Calculated properties

formula; space group; system; method; remark; result; expt.
Na3AlF6; P21/c; -; PBEsol; -; calculated band-gap energy 6.8 eV; -
α-MgH2; P42/mnm; on the r2SCAN structure; LAK; -; calculated minimum direct band gap 5.50 eV; -
marcasite-type chromium diantimonide; -; -; PBE; -; V/N 23 A^3/atom; volume 22.59 Å³/atom (diffraction)
Na2Be4(B2O5)(BO3)2; P1; -; BLYP; -; ΔHf -2.7 eV atom⁻¹; -
AlB2-type tantalum diboride; No. 191; -; LAK; -; ΔHf -0.7 eV atom⁻¹; formation enthalpy -52 kcal/mol (hexagonal)
Li2EuGeS4; No. 121; -; HSE06; -; spin moment of europium 6.92 Bohr magnetons; -
AlB2-type zirconium boride; -; -; r²SCAN; -; "elastic modulus C33 441 GPa; elastic modulus C44 256 GPa; elastic modulus C66 261 GPa"; C33 436.1 GPa (single crystal, 300 K), C44 247.5 GPa (single crystal, 300 K), C66 255.4 GPa (single crystal, 300 K, rectangular parallelepiped resonance)
barium nickel tantalate; No. 164; -; r²SCAN0; in its own antiferromagnetic order; magnetic moment per atom 0.0 μB/atom; -
fcc metallic rhodium; -; -; PBE+D3; -; V/N 14 A^3/atom; volume 13.75 Å³/atom (diffraction)
zircon-type gadolinium orthovanadate; -; -; rVV10; in its own antiferromagnetic order; magnetic moment per atom 0.0 μB/atom; -
BaGa2Ge2O8; No. 14; -; BLYP; -; "unit-cell edge length a 8.964 Å; length of lattice vector b 10.174 Å; unit-cell edge length c 9.627 Å; interaxial angle β 90.40 degrees"; -
iridarsenite (iridium diarsenide); -; -; r²SCAN+D3; -; V/N 17 A^3/atom; volume 17.34 Å³/atom (diffraction)
RhAs3; Im-3; -; PET-OMat, Reuss's bound at 300 K, on a structure that the potential relaxed and DFT didn't; -; incompressibility 110 GPa; bulk modulus 130 GPa (skutterudite)
γ-trisilicon tetranitride; -; -; vdW-DF-cx; -; V/N 8 A^3/atom; Si3N4 (P63/m): volume 10.39 Å³/atom (200 K, diffraction)
dimorphite (As4S3); Pnma; -; B3LYP; it relaxed far from the starting structure; ΔHf -0.2 eV atom⁻¹; -
NdScO3; Pnma; -; BLYP; -; "elastic modulus C33 265 GPa; elastic modulus C44 80.3 GPa; elastic modulus C66 95.1 GPa"; -
Pr2Te4O11; No. 15; -; revPBE+D3; -; "unit-cell edge length a 12.762 Å; length of lattice vector b 5.260 Å; unit-cell edge length c 16.302 Å; interaxial angle β 106.40 degrees"; -
iridium(IV) selenide; No. 62; -; rVV10; -; V/N 21 A^3/atom; volume 19.35 Å³/atom (diffraction)
monoclinic chromium monosulfide; -; -; PBE+U; -; V/N 18 A^3/atom; CrS (P63/mmc): volume 14.81 Å³/atom (diffraction)
hexagonal Pd2Ge; P-62m; -; rVV10; -; magnetic moment per atom 0.0 μB/atom; -
tetragonal caesium superoxide; No. 139; -; PBE+D3; -; V/N 24 A^3/atom; volume 24.55 Å³/atom (diffraction)
Ba2BiInSe5; No. 36; -; HSE06+D3; -; calculated minimum direct band gap 2.15 eV; -
KLuW2O8; C2/c; -; r²SCAN; -; "unit-cell edge length a 10.631 Å; length of lattice vector b 10.242 Å; unit-cell edge length c 7.490 Å; interaxial angle β 130.85 degrees"; a = 10.576, b = 10.214, c = 7.487 Å (single crystal, single-crystal X-ray diffraction, on the paper's own axes)
cubic sodium chlorate; -; -; r²SCAN; -; ε(0) 5; static permittivity 5.28
potassium triniobate; No. 63; -; r²SCAN; -; "unit-cell edge length a 3.798 Å; length of lattice vector b 21.345 Å; unit-cell edge length c 8.958 Å"; a = 3.799, b = 21.16, c = 8.903 Å (diffraction, on the paper's own axes)
RbCuZrS3; Cmcm; -; BLYP; -; V/N 25 A^3/atom; -
strontium ferrite; No. 194; -; r²SCAN0; -; V/N 11 A^3/atom; volume 10.39 Å³/atom (diffraction)
tetragonal barium tungsten oxide; -; -; revPBE+D3; -; "G (polycrystalline average) 24.7 GPa; polycrystalline Young's modulus E 64.6 GPa; isotropic Poisson ratio ν 0.309; elastic modulus C11 89.7 GPa; elastic modulus C12 48.9 GPa; elastic modulus C13 38.8 GPa"; -
beta-UO3; P21; -; revPBE; it relaxed far from the starting structure; ΔHf -2.9 eV atom⁻¹; formation enthalpy -292.6 kcal/mol (β, 298 K, solution calorimetry)
C16 Zr2Ni; I4/mcm; -; HSE06+D3; from a calculation that gave no moduli; "elastic modulus C11 181 GPa; elastic modulus C12 160 GPa; elastic modulus C13 89.9 GPa; elastic modulus C33 190 GPa; elastic modulus C44 26.8 GPa; elastic modulus C66 -5.5 GPa"; C11 154.77 GPa (single crystal, 293 K), C12 134 GPa (CuAl2 (C16) type), C13 85.7 GPa (single crystal, 293 K), C33 144.8 GPa (single crystal, 293 K), C44 24 GPa (CuAl2 (C16) type), C66 9.66 GPa (single crystal, 293 K)
potassium fluoride; No. 225; -; optB88-vdW; -; "elastic modulus C33 79.6 GPa; elastic modulus C44 12.5 GPa; elastic modulus C66 12.5 GPa"; C44 12.5 GPa (cubic, single crystal, 298 K)
calcium tantalum oxynitride; No. 26; -; r²SCAN; -; V/N 12 A^3/atom; -